Computed values

Task: estimate the PET-MAD-S 1.6 (machine-learned potential) result for ordered GaP0.25As0.5Sb0.25 (space group Pmm2).
Answer: volume per atom 23.5 Å³/atom

Q: What does DFT-PBEsol give for ordered HgSe0.5Te0.5 (space group P3m1) (+1.5% uniaxial strain along [1-100])?
A: The volume per atom is 31.8 Å³/atom.

Task: estimate the DFT-PBEsol result for AgCoSc2 (space group P4/mmm) (at 3 GPa).
Answer: volume per atom 16.5 Å³/atom

Q: What does LAK give for Mg2STe (space group R3m) (+1.5% biaxial strain in the (0001) plane)?
A: The volume per atom is 28.8 Å³/atom.

Task: estimate the SevenNet-l3i5 (machine-learned potential) result for LaCuSnS3 (space group P21/m) (remark: doubtful: it relaxed to a cell whose proportions differ from the given one's by over 8%).
Answer: volume per atom 24.5 Å³/atom

Task: estimate the r²SCAN+D3(BJ) result for hexagonal GaS.
Answer: volume per atom 21.5 Å³/atom
In experiments on it, the volume is 21.57 Å³/atom (diffraction).

Task: estimate the rev-vdW-DF2 result for Sb2S2Te (space group C2/m).
Answer: volume per atom 27.6 Å³/atom

Task: estimate the DFT-HSE06 result for ZnTi4 (space group I4/mmm) (-1.2% biaxial strain in the (100) plane).
Answer: volume per atom 16.4 Å³/atom

Task: estimate the SevenNet-l3i5 (machine-learned potential) result for CoSi (space group Pnma).
Answer: volume per atom 11.6 Å³/atom

Task: estimate the r²SCAN+D3(BJ)-ATM result for V5Mo (space group P-3m1).
Answer: volume per atom 13.5 Å³/atom

Q: What does DFT-r2SCAN give for ordered Mg0.25Cd0.75Se0.25Te0.75 (space group P3m1) (-1.5% uniaxial strain along [11-20])?
A: The volume per atom is 33.1 Å³/atom.

Q: What does DFT-HSE06 give for RaS2 (space group C2/c) (+0.8% biaxial strain in the (001) plane)?
A: The volume per atom is 32.3 Å³/atom.